Crystal & Space group & Case & experiment & Theory & V/N [Å^3/atom] \\
\hline
half-Heusler MgPtSb & F-43m & - & - & PET-OMat-S (machine-learned potential) & 21.4 \\
CsLaS2 & R-3m & +1% biaxial strain in the (0001) plane & - & PBE & 33.5 \\
hexagonal Sc$_2$AlP$_3$ & P$\bar{6}$m2 & - & - & PET-OMAD-S (machine-learned potential) & 17.8 \\
high tridymite (silicon dioxide) & - & - & volume 15.23 Å³/atom (diffraction) & revTPSS & 17.2 \\
TaSn2S3Se3 & P3m1 & at 0.5 GPa & - & rev-vdW-DF2 & 22.8 \\
hexagonal MnAs (manganese monoarsenide) & P6$_3$/mmc & - & MnAs (Pnma): volume 16.73 Å³/atom (diffraction) & PET-OMat-S (machine-learned potential) & 15.8 \\
α-chromium metal & - & - & volume 11.99 Å³/atom (diffraction) & PET-OMat-S (machine-learned potential) & 11.6 \\
orthorhombic ordered HfGa$_{0.5}$Al$_{0.5}$ & Cmmm & - & - & PBE & 18.6 \\
monoclinic Sc$_2$Ti$_2$O$_7$ & C2/m & under biaxial strain of +1.5% in the (010) plane & - & PET-OMat-S (machine-learned potential) & 13.6 \\
monoclinic ordered Sn$_{0.125}$Ge$_{0.75}$Si$_{0.125}$ & Cm & under biaxial strain of +1.5% in the (001) plane & - & PBEsol & 24.4 \\
cubic InB$_3$N$_4$ & P$\bar{4}$3m & - & - & MACE-MPA-0 (machine-learned potential) & 8.1 \\
CdZnMo2O8 & P2 & - & - & PBEsol & 11.6 \\
rhombohedral MgLa$_2$VO$_6$ & R$\bar{3}$ & - & - & PBE+U & 12.3 \\
orthorhombic CoAgB$_2$ & Amm2 & - & - & PBEsol & 9.8 \\
cubic ordered ZnTe$_{0.25}$Se$_{0.75}$ & P$\bar{4}$3m & - & - & PET-OMat-S+D3(BJ) (machine-learned potential) & 24.0 \\
zinc-blende gallium bismide & - & under uniaxial strain of -1.6% in the [001] direction & - & PET-OMat-S (machine-learned potential) & 33.7 \\
trigonal BAlSb$_2$ & P3m1 & - & - & PET-OMAD-S (machine-learned potential) & 23.1 \\
monoclinic ScSbSTe$_2$ & Cm & - & - & PBEsol & 27.6 \\
tetragonal ordered PbS$_{0.25}$Se$_{0.75}$ & P4/mmm & under uniaxial strain of -3% in the [001] direction & - & PBEsol & 27.0 \\
Ba2HfTaO6 & P4/mmm & -3.6% uniaxial strain along [001] & - & PBE & 14.2 \\
tetragonal ordered InAs$_{0.5}$Sb$_{0.5}$ & P$\bar{4}$m2 & at p = 1.5 GPa & - & SevenNet-l3i5 (machine-learned potential) & 31.9 \\
14H-carborundum & - & - & volume 10.35 Å³/atom (diffraction) & Tersoff (force field) & 10.4 \\
CoSe & P63/mmc & - & volume 15.12 Å³/atom (diffraction) & BLYP & 15.7 \\
trigonal ordered InSe$_{0.75}$S$_{0.25}$ & P3m1 & - & - & PBE+D3 & 29.7 \\